chalcopyrite AgInS2 (I-42d), Na substituting for Ag, 10% Na by HSE06 → calculated widest gap near the Fermi level 1.625 eV, calculated gap between filled and empty levels 1.625 eV; vs observed: undoped AgInS2 (chalcopyrite, I-42d): band gap = 1.9 eV
YNi2Zn3 (P6/mmm), neutral Y vacancy, 36-atom cell, from the pure elements by HSE06 (remark: doubtful: it includes the strain energy of another functional's geometry) → formation energy 4.09 eV
VMo4Ge3 (C2/c) by r²SCAN+SOC → density of states within about 0.4 eV of the Fermi level 0.582 states/eV per atom
LiBaBiICl5 (#1) by PBEsol → transverse speed of sound in a polycrystal 1.426 km/s, elastic Debye temperature 152.4 K
Ta3Nb5N8 (tantalum niobium nitride) (#187), molybdenum at the tantalum position (site 1 of 2), doped with 16.7% molybdenum by LAK → density of states within about 0.4 eV of the Fermi level 0.197 states/eV per atom
Au6Ag2Zn3 (C2/m), (001) surface, 10.3 Å film by PBEsol (remark: doubtful: this method may have relaxed the cell to another structure than the given one) → surface energy 1.36 J/m2
AuInTe2 (I-42m) by PBEsol → elastic constant C13 6.95 GPa, elastic constant C33 27.18 GPa, elastic constant C44 2.64 GPa, Poisson's ratio (Hill average) 0.331
Hf-Pd-Cu compound Hf2PdCu2 (#127), (100) face, 13.6 Å thin film by LDA → density of states within about 0.2 eV of the Fermi level 0.851 states/eV per atom
AgFeZr2F11 (silver iron zirconium fluoride) (#12), antimony at the zirconium position, sublattice concentration 1/4 by r2SCAN → calculated widest gap near the Fermi level 1.252 eV, calculated gap between filled and empty levels 0.000 eV
Sr-Ir-In-Ga compound SrIrIn2Ga2 (#51) by r2SCAN → lattice constant a 8.340 Å, lattice constant b 4.256 Å, lattice constant c 7.328 Å
anticotunnite Li2O by r2SCAN → volume 7.6 Å³/atom; vs observed: Li2O (Fm-3m): volume = 8.18 Å³/atom (diffraction)
La3AuGa3Ge2 (lanthanum gold gallium germanide) (#157), mercury at the gold position, sublattice concentration 1/6 by PBEsol → density of states within about 0.4 eV of the Fermi level 0.475 states/eV per atom